First-principles data

[HISS] GdI3 (gadolinium triiodide), two-dimensional crystal: computed band gap = 3.01 eV
[MS2] Cd5Se4Te in #160: computed band gap = 0.32 eV; vs measured: CdSe0.8Te0.2 (alloy, P63mc): band gap 1.56 eV (film, optical absorption)
[HSE06] Ag2GeMgS4 in #121, lattice fixed to that of K2MgGeS4: computed band gap = 1.37 eV
[HSE06] CaPb2SrTe4 in #74: computed band gap = 2.44 eV
[PBEsol] CoPdSn6 in #148, lattice fixed to that of CoCuSn6: computed band gap = 0.00 eV
[r2SCAN+D3(BJ)] C3H5NTe2 in #2, at p = 1 GPa: computed band gap = 2.02 eV
[PBEsol+DMFT] HfMoPtS6 in #156: computed band gap = 0.00 eV
[PBEsol] InAlN2 in Pca21: computed band gap = 1.55 eV; vs measured: Al0.5In0.5N (alloy, wurtzite, P63mc): optical gap 2.56 eV (film, sputtered on sapphire, degenerate n-type 10^20-10^21 cm-3, Burstein-Moss shifted)
[rVV10] CuPtScSn in #216, lattice fixed to that of ScPtCuGa: computed band gap = 0.00 eV
[PBEsol] Co2AuSn4 in R-3m, at 2.5 GPa: computed band gap = 0.00 eV
[TASK] Hf3S8Ti in #166: computed band gap = 1.19 eV
[HSEsol] CdO4Pb2Zn in #44, at p = 7.5 GPa: computed band gap = 1.65 eV